First-principles data

crystal & symmetry & theory & length of lattice vector a [Å] & unit-cell parameter b [Å] & unit cell dimension c [Å] & measured \\
\hline
B33 HfPt & - & r2SCAN+D3 & 3.358 & 10.280 & 4.268 & - \\
CsYZnSe$_3$ & Cmcm, no. 63 & optB86b-vdW & 4.133 & 15.770 & 10.887 & a = 4.141, b = 15.815, c = 10.928 Å (153 K, diffraction, on the paper's own axes) \\